- O₆Sr₄Ti (No. 167): r2SCAN V/N 15 Å^3/atom
- CoNaNi₂O₆ (No. 8): r2SCAN+U+rVV10 V/N 11 Å^3/atom
- nevskite (BiSe) (No. 164): r2SCAN+D4 V/N 30 Å^3/atom [experimental value: BiSe (Fm-3m): volume = 26.87 Å³/atom (diffraction)]
- B₁₆CuNb₇ (No. 191), without spin polarization: r2SCAN V/N 9 Å^3/atom
- Cu3Ti2Ta2O12 (Pn-3): r2SCAN+U V/N 11 Å^3/atom
- Nb₆O₁₆Sr (No. 8): r2SCAN V/N 13 Å^3/atom
- (As2H4)(H2S)6(As4S4)4 (P-1): r2SCAN+rVV10 V/N 21 Å^3/atom
- LaO (No. 164): r2SCAN+rVV10 V/N 18 Å^3/atom